Computed values

In the lab, SiP (Cmc21) shows a band gap of 1.71 eV.
Task: estimate the r2SCAN+rVV10 result for SiP [P-3m1].
Answer: calculated minimum direct band gap 2.16 eV

Task: estimate the DFT-r2SCAN result for orthorhombic scandium tungstate.
Answer: calculated minimum direct band gap 4.70 eV and calculated E_g^SOC 4.60 eV

Q: What does DFT-r2SCAN give for Zn2Ge2As3P [C2]?
A: The calculated minimum direct band gap is 0.91 eV.

Q: What does r2SCAN+rVV10 give for C7H8O2S [P2_1/c, #14]?
A: The calculated minimum direct band gap is 4.45 eV.

Measurements on Mg2GeO4 (spinel, Fd-3m) find an optical gap of 5.1 eV (film, spectroscopic ellipsometry).
Task: estimate the DFT-r2SCAN result for Mg2GeO4 [Fd-3m].
Answer: calculated minimum direct band gap 4.12 eV

Q: What does r2SCAN+rVV10 give for Mg2HgZnSe4 [I-42m, #121]?
A: The calculated minimum direct band gap is 1.62 eV and the calculated E_g^SOC is 1.51 eV.

Q: What does r2SCAN+rVV10 give for RbDyGe2I8 [P-1] (remark: 4f levels left out)?
A: The calculated minimum direct band gap is 2.66 eV.

Task: estimate the DFT-r2SCAN result for stannite-type CuZn2InSe4.
Answer: calculated minimum direct band gap 0.71 eV

Q: What does r2SCAN+rVV10 give for Mg3TeSe2 [Cc, #9]?
A: The calculated minimum direct band gap is 2.97 eV and the calculated E_g^SOC is 2.82 eV.

Task: estimate the r2SCAN+rVV10 result for MgHg2Cd2Se5 [I-4m2].
Answer: calculated minimum direct band gap 0.50 eV and calculated E_g^SOC 0.41 eV

Task: estimate the DFT-HSE06 result for a substitutionally disordered alloy of LaDyO3 [Ia-3, #206] (remark: 4f levels left out).
Answer: calculated minimum direct band gap 5.25 eV and calculated bandgap bowing coefficient b 0.59 eV

Measurements on BaCuSeF (P4/nmm) find a band gap of 3.0 eV (P4/nmm, 298 K, bulk, undoped).
Q: What does DFT-r2SCAN give for BaCuSeF [P4/nmm, #129]?
A: The calculated minimum direct band gap is 1.73 eV.

Q: What does DFT-r2SCAN give for InVO2(SeO3)2 [Pm, #6]?
A: The calculated minimum direct band gap is 2.18 eV.

Task: estimate the r2SCAN+U+rVV10 result for Fe2Cl3F [C2/m, #12].
Answer: calculated minimum direct band gap 3.09 eV

Q: What does r2SCAN+rVV10 give for C8H6Br2CdN4 [Cmcm, #63]?
A: The calculated minimum direct band gap is 2.00 eV.

Task: estimate the DFT-HSE06 result for a substitutionally disordered alloy of Mo0.881Cr0.119Si2 [P6_222, #180].
Answer: calculated minimum direct band gap 1.18 eV and calculated bandgap bowing coefficient b -0.38 eV